Compound; Space group; Case; Functional; Remark; Result; experiment
Fe7Ni; Cmmm; -; EAM (force field); -; bulk modulus K 165 GPa; -
Cd2SSe; P6_3mc; -; DFT (r2SCAN); -; cell volume per atom 27 Å³ per atom; -
In2BSb3; P-3m1; (11-20)-plane biaxial strain: +2%, cell clamped out of plane; PET-OMAD-S (machine-learned potential); -; "elastic strain energy 6.173 meV per atom; mean in-plane stress σ∥ (positive = tensile) 2.020 GPa"; -
orthorhombic magnesium silicon nitride; -; (010)-plane biaxial strain: +2.4%, cell clamped out of plane; DFT (PBEsol); -; static εr 9; unstrained MgSiN2 (Pna21): static permittivity 10 (powder)
MnCoPtNi; Pmm2; -; PET-OMat-S (machine-learned potential); -; formation enthalpy -0.1 eV/atom; -
WMoSe4; Pmmn; +0.5% uniaxial strain parallel to [010]; PBE+D3(BJ); -; "distance from Mo to its farthest first-shell neighbor 2.532 Å; average lateral strain -0.027 %"; -
PbTiCSn; Pmm2; -; PBE+D3(BJ); doubtful: the average over energy may be far from the value at the Fermi level itself, and can even change the other way; electronic density of states near the Fermi level (within about 0.2 eV) 0.611 states/eV per atom; -
PtCu3Al6; Pm; +1% uniaxial strain along [001]; DFT (PBEsol); -; cell volume per atom 15 Å³ per atom; -
Na3SbSeS3; R3m; -1.5% biaxial strain in the (0001) plane; HSE06@PBE; -; computed electronic band gap 2.8 eV; -
Al2PAs; P3m1; +1.2% (0001) biaxial strain; DFT (LDA); -; cell volume per atom 22 Å³ per atom; -
trigonal selenium; P3_221; +1.6% (0001) biaxial strain; r²SCAN+D3(BJ); -; conduction-band effective mass 0.24 m0; -
Pb4Sb2S5Te2; R-3m; -; rev-vdW-DF2; doubtful: the gap is so narrow that the bands may be inverted; mh* (harmonic average over directions) 0.100 m0; -
HfZr3O8; P-42m; +2% (001) biaxial strain; HSE06@PBE; -; computed electronic band gap 5.8 eV; -
beta-gallium(III) oxide; -; +2% uniaxial strain parallel to [010]; DFT (PBE); -; "distance from Ga to its farthest first-shell neighbor 2.139 Å; average lateral strain -0.540 %"; -
ZnSnO3 (zinc metastannate); C2/m; +1.6% (100) biaxial strain; PBE0@PBE; -; computed electronic band gap 3.0 eV; ZnSnO3 (phase not stated): band gap 3.5 eV (1e+20 carriers per cm³)
HfPtNi2Si4; Pm; -; DFT (PBEsol); -; cell volume per atom 14 Å³ per atom; -
MoN (molybdenum mononitride); P6_3/mmc; -; PET-OMat-S (machine-learned potential); -; bulk modulus K 356 GPa; MoN (hexagonal delta, P63mc): bulk modulus 335 GPa (powder, synchrotron XRD in diamond-anvil cell)
Hf2S3Se; -; free-standing 2D crystal; HSE06@PBE; -; IP 6.4 eV; -
PtSn4; Ccce; -; DFT (r2SCAN); -; cell volume per atom 24 Å³ per atom; volume 23.39 Å³/atom (diffraction)
cubic perovskite PZO; -; Pm-3m starting model; DFT (PBEsol); doubtful: it includes the strain energy of another functional's geometry; energy relative to the P4mm phase 25.10 meV per atom; -
IrCoNiSi6; P3m1; -; SevenNet-0 (machine-learned potential); -; cell volume per atom 14 Å³ per atom; -
Al4PAs3; P-43m; -2% uniaxial strain parallel to [001]; DFT (PBEsol); doubtful; static εr 11; -
ZrO2; P42/nmc; +1.5% biaxial strain in the (110) plane, other dimensions held; DFT (PBE); without LO-TO splitting; maximum zone-center phonon frequency (no LO-TO splitting) 602 cm^-1; unstrained ZrO2 (tetragonal, P42/nmc): highest zone-centre phonon 648 cm⁻¹ (powder, Raman spectroscopy)
CuInS2 (copper indium sulfide); Pmn2_1; -; DFT (PBE); -; cell volume per atom 22 Å³ per atom; CuInS2 (I-42d): volume 21.20 Å³/atom (diffraction)
CaBi2Pb; P4/mmm; +0.5% uniaxial strain along [100]; SevenNet-l3i5 (machine-learned potential); -; cell volume per atom 31 Å³ per atom; -
Sr3PCl3; Pm-3m; -; PET-OMat-S (machine-learned potential); -; bulk modulus K 34 GPa; -
CuAl2-type AgIn2; -; +0.8% (001) biaxial strain; DFT (PBE); doubtful: the k-mesh, or the interpolation on it, may be too coarse; "electronic density of states near the Fermi level (within about 0.2 eV) 0.428 states/eV per atom; elastic strain energy 0.911 meV per atom; mean in-plane stress σ∥ (positive = tensile) 0.530 GPa"; -
AuO2 (gold dioxide); Fmmm; Fmmm form 1 as input geometry; DFT (LDA); doubtful: it includes the strain energy of another functional's geometry; formation enthalpy 0.2 eV/atom; -
SnSi3; Fmm2; -; DFT (PBEsol); -; lowest zone-center optical phonon frequency (negative if imaginary) 88.37 cm^-1; -
β-CdH2O2; -; -; r²SCAN+rVV10; -; cell volume per atom 10 Å³ per atom; CdH2O2 (Cm): volume 9.85 Å³/atom (diffraction)
CuSnO2; Imma; -; DFT (LDA); not the ground state; magnetic moment per atom 0.0 Bohr magnetons per atom; -
MgZn3O4; P3m1; -; RPBE; doubtful: the differences between the cells may be largely numerical noise or rounding; mh* (harmonic average over directions) 0.876 m0; -